Calculated properties

| Formula | Symmetry | Case | Theory | Remark | Result | lab value |
|---|---|---|---|---|---|---|
| NaSr2NSe | P4/mmm | - | HSE06 hybrid DFT | - | computed E_gap 0.88 eV | - |
| ZnPd2V | P4/mmm | - | PET-OMat-S (machine-learned potential) | - | lowest zone-centre optic mode frequency (negative when imaginary) 102.0 1/cm | - |
| Cu2AlIr | P4mm | - | HSE06 hybrid DFT | - | lowest zone-centre optic mode frequency (negative when imaginary) 130.8 1/cm | - |
| SiCl4 | I-42m | - | DD-r2SCANH | - | computed E_g (direct) 10.09 eV | - |
| Sc2Bi2SrO7 | R32 | - | DFT (PBEsol) | - | computed E_gap 3.47 eV | - |
| ZnCdO2 | P3m1 | - | r2SCAN+D4 | - | V/N 13.8 Å^3/atom | - |
| CdNaCsTe2 | I-4m2 | - | PET-OMat-S (machine-learned potential) | - | lowest zone-centre optic mode frequency (negative when imaginary) 36.44 1/cm | - |
| Ru2Si | I4/mmm | in the Pt2Si lattice | rev-vdW-DF2 | - | density of electronic states g(E) within roughly 0.2 eV on either side of the Fermi level 1.274 states/eV per atom; mean Fermi speed 4.469 10⁵ m/s | - |
| ZnNbHfC | P-3m1 | - | optB88-vdW | - | density of electronic states g(E) within roughly 0.2 eV on either side of the Fermi level 0.635 states/eV per atom | - |
| AgBa2Sb | Fm-3m | - | HSE06 hybrid DFT | - | computed E_g (direct) 0.936 eV | - |
| Hg4TeSe3 | Pm | - | r2SCAN+D3(BJ) | - | density 8.324 g/cc; ⟨d_NN⟩ 2.607 Å; unit cell dimension a 6.281 Å; b lattice parameter 4.264 Å; c 8.692 Å; lattice parameter β (conventional cell) 90.27 ° | - |
| Zn3Cd2O5 | Imm2 | - | r2SCAN meta-GGA | - | V/N 13.4 Å^3/atom | - |
| V3HfP2 | I4mm | - | AM05 | - | V/N 13.6 Å^3/atom | - |
| rock-salt AgCl | Fm-3m | -1.6% uniaxial strain along [111] | r2SCAN meta-GGA | without LO-TO splitting | top zone-centre optical mode 118 1/cm | unstrained AgCl (Fm-3m): highest zone-centre phonon 105 cm⁻¹ (290 K, far-infrared reflection) |
| HfSrF6 | Fm-3m | - | SevenNet-l3i5 (machine-learned potential) | without LO-TO splitting | top zone-centre optical mode 621 1/cm | - |
| NbZrW | Imma | on the lattice of NbVW | DFT (PBEsol) | - | density of electronic states g(E) within roughly 0.2 eV on either side of the Fermi level 0.764 states/eV per atom; direction-averaged ω_p 4.838 eV; direction-averaged ρλ 10.27 10⁻¹⁶ Ω m² | - |
| cristobalite-type BAsO4 | I-4 | biaxial ε_∥ = -1.2%, (110) plane | HSE06 hybrid DFT | - | V/N 11.5 Å^3/atom | unstrained BAsO4 (I-4): volume 11.26 Å³/atom (diffraction) |
| Bi2Mn2Eu | P-3m1 | - | HSE06 hybrid DFT | not the ground state | V/N 31.0 Å^3/atom | - |
| wurtzite AlAs | P63mc | at 1 GPa | DFT (PBEsol) | without LO-TO splitting | top zone-centre optical mode 363 1/cm | AlAs (zinc blende, F-43m) at ambient pressure: highest zone-centre phonon 363 cm⁻¹ (Raman) |
| HgCd3S2Se2 | R3m | - | SevenNet-0 (machine-learned potential) | - | V/N 28.3 Å^3/atom | - |
| NiRu3 | P-6m2 | - | PET-OMat-S (machine-learned potential) | - | modulus of rigidity (Hill average) 137.2 GPa; aggregate Young's modulus Y (VRH) 350.7 GPa; C11 468.4 GPa; C12 162.7 GPa; C13 154.9 GPa; C33 484.6 GPa | - |
| Ga2SeI4 | I4/mmm | - | PET-OMAD-S (machine-learned potential) | without LO-TO splitting | top zone-centre optical mode 161 1/cm | - |
| Zr2Pt2GaSb | I-42d | at 1 GPa | HSE06 hybrid DFT | - | lowest zone-centre optic mode frequency (negative when imaginary) 103.8 1/cm | - |
| CdZnLa2 | Pmm2 | in the La2ZnIn lattice | r2SCAN+rVV10 | - | density of electronic states g(E) within roughly 0.2 eV on either side of the Fermi level 0.971 states/eV per atom; mean Fermi speed 2.942 10⁵ m/s | - |